DFT results

Calculations on orthorhombic MgCd<sub>2</sub>SSe<sub>2</sub> (space group Imm2, no. 44) (biaxially strained by -2.4% in the (001) plane) with AM05 yield a computed smallest valence-to-conduction band gap at the same k-point of 1.239 eV.
Measurements on unstrained LiNbO3 (R3c) find a smallest direct gap of 3.9 eV (single crystal, 298 K, direct transition). With DFT (LDA), we obtain for LiNbO3 (space group C2/m) (-1.5% biaxial strain in the (010) plane) a computed smallest valence-to-conduction band gap at the same k-point of 3.587 eV.
Calculations on tetragonal ordered Sn<sub>0.25</sub>Si<sub>0.75</sub> (space group P-4m2, no. 115) (sheared by +1.8% between the [100] and [001] axes) with GW (G₀W₀@PBE) yield a computed smallest valence-to-conduction band gap at the same k-point of 0.861 eV.
In the lab, unstrained Se (P3221) shows a smallest direct gap of 1.95 eV (at an unstated temperature). Calculations on trigonal elemental selenium (space group P3<sub>2</sub>21, no. 154) (uniaxial ε_[11-20] = -2.25%, ε<sub>⊥</sub> = 0) with r2SCAN+D3(BJ) yield a computed smallest valence-to-conduction band gap at the same k-point of 1.202 eV.
With hybrid DFT (HSE06), we obtain for monoclinic Hf<sub>3</sub>ZrS<sub>5</sub>Se<sub>3</sub> (space group Pm, no. 6) (+4.5% strain applied along the [100] axis) a computed smallest valence-to-conduction band gap at the same k-point of 1.221 eV.
Experimentally, unstrained ZnS (β, F-43m) has a band gap of 3.66 eV. With DFT-PBEsol, we obtain for zinc blende ZnS (space group F-43m, no. 216) (-0.75% strain applied along the [111] axis) a computed smallest valence-to-conduction band gap at the same k-point of 2.068 eV.
Experiment gives unstrained BaTiO3 (tetragonal, P4mm) a smallest direct gap of 3.05 eV (single crystal, 298 K, from k^2 extrapolation, optical absorption edge). Calculations on rhombohedral BaTiO3 (space group R3m) (+1.5% uniaxial strain along [0001]) with GW (G₀W₀@PBE) yield a computed smallest valence-to-conduction band gap at the same k-point of 4.238 eV.
As measured, unstrained AgCl (Fm-3m) has a smallest direct gap of 5.1 eV (roughly, at an unstated temperature, from the absorption edge). Calculations on rock salt silver(I) chloride (space group Fm-3m, no. 225) ((111) in-plane biaxial strain of -3%, no out-of-plane cell relaxation) with HSE06@PBE yield a computed smallest valence-to-conduction band gap at the same k-point of 4.353 eV.
With GLLB-SC, we obtain for tetragonal Cs<sub>2</sub>SnCdI<sub>6</sub> (space group P4/m, no. 83) a computed smallest valence-to-conduction band gap at the same k-point of 2.059 eV.
In experiments on unstrained SiO2 (P42/mnm), the optical gap is 8.75 eV (single crystal, 290 K, optical absorption threshold). With HSE06@PBE, we obtain for orthorhombic tridymite (SiO2) (space group C2221) (-2% uniaxial strain along [001]) a computed smallest valence-to-conduction band gap at the same k-point of 7.401 eV.
Experiment gives SrHfO3 (Pnma) a band gap of 6.1 eV (film, spectroscopic ellipsometry). With DFT-PBEsol, we obtain for cubic strontium hafnium oxide a computed smallest valence-to-conduction band gap at the same k-point of 3.970 eV.
With PBEsol0, we obtain for antifluorite dipotassium selenide a computed smallest valence-to-conduction band gap at the same k-point of 4.032 eV.
Calculations on tetragonal ZrSiO<sub>4</sub> (zirconium orthosilicate) (space group P-4m2, no. 115) with DFT-PBE yield a computed smallest valence-to-conduction band gap at the same k-point of 2.173 eV.
Calculations on WMoSe2Te2 (space group P3m1) (-0.8% uniaxial strain along [1-100]) with GW (G₀W₀@PBE) (remark: doubtful) yield a computed smallest valence-to-conduction band gap at the same k-point of 1.651 eV.
Calculations on a freestanding sheet of BiAsS<sub>3</sub> (with the lattice vectors of BiSbS<sub>3</sub>) with DFT-PBEsol yield a computed smallest valence-to-conduction band gap at the same k-point of 0.929 eV.
Calculations on cubic Ba<sub>2</sub>ZnTeO<sub>6</sub> (space group Fm-3m, no. 225) with HSE06@PBE yield a computed smallest valence-to-conduction band gap at the same k-point of 2.369 eV.
Calculations on tetragonal KNaLi<sub>2</sub>Se<sub>2</sub> (space group P4mm, no. 99) (biaxially strained by +2% in the (001) plane) with PBE0@PBE yield a computed smallest valence-to-conduction band gap at the same k-point of 3.699 eV.
With hybrid DFT (HSE06), we obtain for trigonal ZrTi<sub>2</sub>S<sub>6</sub> (space group P-3m1, no. 164) a computed smallest valence-to-conduction band gap at the same k-point of 1.204 eV.
Experiment gives GaAl2N3 (alloy, P63mc) a band gap of 4.87 eV (film, optical transmittance and reflectance). With DFT (LDA), we obtain for GaAl2N3 (space group C222) (at 7.5 GPa) a computed smallest valence-to-conduction band gap at the same k-point of 3.428 eV.
When LaNbO4 (monoclinic fergusonite, C2/c) is measured, the band gap is 4.35 eV (powder, UV-vis diffuse reflectance). With LAK, we obtain for LaNbO4 (space group P-4m2) a computed smallest valence-to-conduction band gap at the same k-point of 2.395 eV.
Calculations on orthorhombic ordered Sn<sub>0.5</sub>Ge<sub>0.5</sub>O<sub>2</sub> (space group Cmmm, no. 65) (-3% strain applied along the [001] axis) with GW (G₀W₀@PBE) yield a computed smallest valence-to-conduction band gap at the same k-point of 2.876 eV.
With PBE0@PBE, we obtain for hexagonal Mg<sub>2</sub>In<sub>2</sub>O<sub>5</sub> (space group P6<sub>3</sub>/mmc, no. 194) (biaxially strained by +2% in the (11-20) plane) a computed smallest valence-to-conduction band gap at the same k-point of 3.736 eV.
With hybrid DFT (HSE06), we obtain for MgAgAs-type ScAuSn (+3% strain applied along the [001] axis) a computed smallest valence-to-conduction band gap at the same k-point of 1.623 eV.
With PBE+D3(BJ), we obtain for rhombohedral LaBiAl<sub>2</sub>O<sub>6</sub> (space group R32, no. 155) a computed smallest valence-to-conduction band gap at the same k-point of 2.762 eV.